DFT results

Experimentally, CoTiO3 (R-3) has a = 5.066, c = 13.918 Å (ilmenite type, 298 K, X-ray diffraction). BEEF-vdW gives CoTiO3 (space group R-3) an a-axis lattice constant of 5.103 angstrom and a lattice constant c of 14.053 angstrom.
vdW-DF-cx predicts that NbSe3 (niobium triselenide) (space group P2_1/m, #11) has a heat of formation of -0.7 eV atom⁻¹.
In the lab, Y2O3 (Ia-3) shows a formation enthalpy of -455.4 kcal/mol, or -3.95 eV/atom (cubic, 298 K). DFT-PBEsol predicts that cubic yttrium sesquioxide has a heat of formation of -3.7 eV atom⁻¹.
Experiment gives CuGaS2 (I-42d) a = 5.36, c = 10.49 Å (chalcopyrite, 298 K). revPBE gives chalcopyrite copper thiogallate an a-axis lattice constant of 5.417 angstrom and a lattice constant c of 10.720 angstrom.
Measurements on SmAlO3 (Pnma) find a formation enthalpy of -1790 kJ/mol (perovskite, 298 K). DFT-PBEsol gives orthorhombic samarium monoaluminate a heat of formation of -3.4 eV atom⁻¹.
BLYP gives CsCl-type YIr a magnetization M of 0.0 Bohr magnetons per atom.
In experiments on ZrSeS (alloy, P-3m1), the band gap is 1.32 eV (optical absorption). evGW0 gives ZrSeS (space group P3m1, #156) (based on the r²SCAN-rVV10 crystal structure) a calculated bandgap energy of 1.7 eV.
r²SCAN+D3 predicts that Ti2InC MAX phase has a heat of formation of -0.8 eV atom⁻¹.
PBE+D3 predicts that rock-salt YbS (space group Fm-3m) has an isotropic modulus of rigidity of 56.1 GPa, an isotropic modulus of elasticity E of 132 GPa, a Poisson's ratio (polycrystalline average) of 0.180, a C11 of 193 GPa, a C12 of 7.0 GPa and a C13 of 7.0 GPa.
LAK gives Co3O4 (space group Fd-3m) a C33 of 302 GPa, a C44 of 120 GPa and a C66 of 120 GPa.
hybrid DFT (HSE06) gives chalcopyrite-type zinc germanium diphosphide an isotropic modulus of rigidity of 53.6 GPa, an isotropic modulus of elasticity E of 132 GPa, a Poisson's ratio (polycrystalline average) of 0.235, a C11 of 133 GPa, a C12 of 56.2 GPa and a C13 of 59.3 GPa.
G₀W₀@r²SCAN, plus r²SCAN's shift by spin-orbit coupling predicts that Na2CdGe2S6 (space group Cc) (on the r2SCAN structure) has a calculated bandgap energy of 4.1 eV.
Measurements on Be2SiO4 (R-3) find a C33 of 391 GPa (phenacite, single crystal, 298 K) and a C44 of 91.4 GPa. r²SCAN0 predicts that phenakite (beryllium orthosilicate) has a C33 of 422 GPa, a C44 of 95.9 GPa and a C66 of 101 GPa.
Measurements on AgI (P63mc) find a = 4.58, c = 7.49 Å (hexagonal, X-ray diffraction). optB86b-vdW predicts that wurtzite silver monoiodide has an a-axis lattice constant of 4.615 angstrom and a lattice constant c of 7.564 angstrom.
DFT-PBEsol gives 9R-barium ruthenium trioxide (space group R-3m, #166) a heat of formation of -1.9 eV atom⁻¹.
vdW-DF-cx predicts that Eu3S4 (trieuropium tetrasulfide) (space group I-43d, #220) has a heat of formation of -2.1 eV atom⁻¹.
In experiments on La5Si3 (I4/mcm), the volume is 28.05 Å³/atom (diffraction). LAK predicts that La5Si3 (space group I4/mcm, #140) has a V/N of 30 Å3/atom.
DFT (LDA) gives half-Heusler titanium cobalt antimonide (space group F-43m, #216) a V/N of 16 Å3/atom.
Measurements on Ca5(PO4)3F (P63/m) find a = 9.367, c = 6.882 Å (fluorapatite, powder). vdW-DF2 predicts that apatite pentacalcium fluoride triphosphate has an a-axis lattice constant of 9.572 angstrom and a lattice constant c of 6.948 angstrom.
In the lab, FeWO4 (P2/c) shows a volume of 11.31 Å³/atom (diffraction). optB88-vdW gives ferberite (ferrous tungstate) a V/N of 11 Å3/atom.
When Mn3Al2Si3O12 (Ia-3d) is measured, a = 11.63 Å (body-centred cubic). revPBE predicts that spessartine garnet Mn3Al2Si3O12 has an a-axis lattice constant of 11.812 angstrom.
Measurements on Ba3V2O8 (R-3m) find a volume of 15.88 Å³/atom (diffraction). DFT (r2SCAN) gives Ba3V2O8 (barium orthovanadate) (space group R-3m, #166) a V/N of 16 Å3/atom.
Measurements on NaAsS2 (P21/c) find a band gap of 2.23 eV. HISS gives NaAsS2 (space group P2_1/c, #14) (with r2SCAN cell and atomic positions) a calculated direct band gap of 2.25 eV.
When HgCl2 (Pnma) is measured, the band gap is 4.4 eV. G₀W₀@r²SCAN gives HgCl2 (space group Pnma) (on the r2SCAN+rVV10 structure) a calculated direct band gap of 5.22 eV.
vdW-DF-cx gives orthorhombic lithium indium disulfide a heat of formation of -1.0 eV atom⁻¹.
HISS gives yellow-phase caesium tin iodide (based on the r²SCAN-rVV10 crystal structure) a calculated direct band gap of 2.95 eV.
Experiment gives YB2 (P6/mmm) a volume of 11.98 Å³/atom (diffraction). r²SCAN+D3 predicts that AlB2-type YB2 (space group P6/mmm) has a V/N of 12 Å3/atom.
PBE0 gives strontianite (strontium carbonate) a C33 of 104 GPa, a C44 of 35.8 GPa and a C66 of 25.6 GPa.
When AgGaTe2 (I-42d) is measured, a = 6.288, c = 11.94 Å. r²SCAN+D3 gives AgGaTe2 (silver gallium ditelluride) (space group I-42d, #122) an a-axis lattice constant of 6.326 angstrom and a lattice constant c of 12.046 angstrom.
Experimentally, BaSnS2 (P21/c) has a band gap of 2.4 eV (monoclinic). r²SCAN+D4 gives BaSnS2 (space group P2_1/c, #14) a calculated direct band gap of 2.13 eV.
As measured, FeCr2O4 (Fd-3m) has a volume of 10.50 Å³/atom (diffraction). revTPSS predicts that FeCr2O4 (space group Fd-3m) has a V/N of 10 Å3/atom.
In the lab, NiP2 (C2/c) shows a = 6.374, b = 5.616, c = 5.629 Å (single crystal, 100 K, single-crystal X-ray diffraction, on the paper's own axes). optB88-vdW gives monoclinic nickel diphosphide an a-axis lattice constant of 6.507 angstrom, a cell parameter along the b axis of 5.630 angstrom, a lattice constant c of 5.648 angstrom and an angle between the a and c axes of 119.24 °.